Simulation summary

Within GGA-PBEsol, SrMnTiSe4 [Imma, No. 74] (-1.5% biaxial strain in the (001) plane) is found to have a volume of 25 A^3/atom.

Within GGA-PBEsol, Mg3Ir [P6_3/mmc, No. 194] is found to have a volume of 18 A^3/atom. Experimentally, it has a volume of 18.43 Å³/atom (diffraction).

Within r²SCAN, Ga5PSb4 [P4/mmm, No. 123] (at 4.5 GPa) is found to have a volume of 20 A^3/atom.

GaAl3Sb4 [Cm, No. 8] was studied in AM05, where its volume equals 30 A^3/atom.

W2MoO9 [Cmmm] was studied in LDA, where its volume equals 15 A^3/atom.

Within LDA, rock-salt InN [Fm-3m, No. 225] (+1.5% uniaxial strain along [001]) is found to have a volume of 12 A^3/atom. Experiment gives unstrained InN (P63mc) a volume of 15.39 Å³/atom (diffraction).

Within GGA-PBEsol, Sn2Ge3SSe4 [Cm] (+1% biaxial strain in the (001) plane) is found to have a volume of 24 A^3/atom.

Within GGA-PBE, HfNbO4 [Pmmn] (+0.5% biaxial strain in the (001) plane) is found to have a volume of 11 A^3/atom.

SnGe3Si2N8 [Pm, No. 6] was studied in GGA-PBE, where its volume equals 13 A^3/atom.

Within GGA-PBEsol, CaCu5-type LaCo5 (+1% biaxial strain in the (0001) plane) is found to have a volume of 14 A^3/atom. In the lab, unstrained LaCo5 (P6/mmm) shows a volume of 14.96 Å³/atom (diffraction).

Ge3Si [R3m] (-1.2% biaxial strain in the (11-20) plane) was studied in GGA-PBE, where its volume equals 23 A^3/atom.

Within PW91, rhombohedral BaTiO3 [R3m, No. 160] (-3% uniaxial strain along [0001]) is found to have a volume of 13 A^3/atom. Measurements on unstrained BaTiO3 (R3m) find a volume of 12.84 Å³/atom (diffraction).

Al2NP [R-3m, No. 166] was studied in GGA-PBE, where its volume equals 12 A^3/atom.

Within GGA-PBE, Sr2AlNbO6 [P4/mmm, No. 123] is found to have a volume of 12 A^3/atom.

Within GGA-PBEsol, Li2FeTe2 [P-4m2, No. 115] (+0.5% biaxial strain in the (001) plane) (remark: not the ground state) is found to have a volume of 25 A^3/atom.

Within r²SCAN, Fe2CoPt2 [I4mm, No. 107] is found to have a volume of 13 A^3/atom.

InBPSb [R3m, No. 160] (at 6 GPa) was studied in PBE+D3(BJ), where its volume equals 20 A^3/atom.

Within LDA, CaCdO2 [P4/mmm] is found to have a volume of 13 A^3/atom.

Within PET-OMat-S (machine-learned potential), CaCu5-type YCo5 is found to have a volume of 14 A^3/atom. Measurements on it find a volume of 13.88 Å³/atom (diffraction).

Within LDA, TaWS2Se2 [P-6m2, No. 187] is found to have a volume of 19 A^3/atom.

TaNbC2 [Ama2, No. 40] was studied in GGA-PBEsol, where its volume equals 11 A^3/atom.

Within GGA-PBE, TbNiAu2Cu8 [P6_3/mmc, No. 194] is found to have a volume of 14 A^3/atom.

MoSSe [P3m1] (-1.5% biaxial strain in the (0001) plane) was studied in PBE+D3(BJ), where its volume equals 18 A^3/atom.

Within RPBE, tetragonal SrSnO3 [I4/mcm, No. 140] is found to have a volume of 14 A^3/atom. Measurements on SrSnO3 (Pnma) find a volume of 13.13 Å³/atom (diffraction).

Within MS2, MgLaYO4 [I4mm, No. 107] (at 4 GPa) is found to have a volume of 12 A^3/atom.

delta′-Ti2N (-1.6% biaxial strain in the (001) plane) was studied in GGA-PBE, where its volume equals 12 A^3/atom. Measurements on unstrained Ti2N (I41/amd) find a volume of 12.58 Å³/atom (diffraction).

Within r²SCAN, Mg2SSe [R3m, No. 160] is found to have a volume of 24 A^3/atom.

Within GGA-PBE, TaNbN2 [P3m1, No. 156] is found to have a volume of 13 A^3/atom.

RuCoGa2 [P4/mmm, No. 123] (at 6 GPa) was studied in LDA, where its volume equals 12 A^3/atom.

In2GaN3 [I-4m2, No. 119] was studied in r²SCAN, where its volume equals 14 A^3/atom.

InCu [Pm-3m, No. 221] was studied in PET-OMat-S (machine-learned potential), where its volume equals 18 A^3/atom.

hexagonal Ge2Sb2Te5 [P-3m1] (-3% biaxial strain in the (0001) plane) was studied in rev-vdW-DF2, where its volume equals 29 A^3/atom.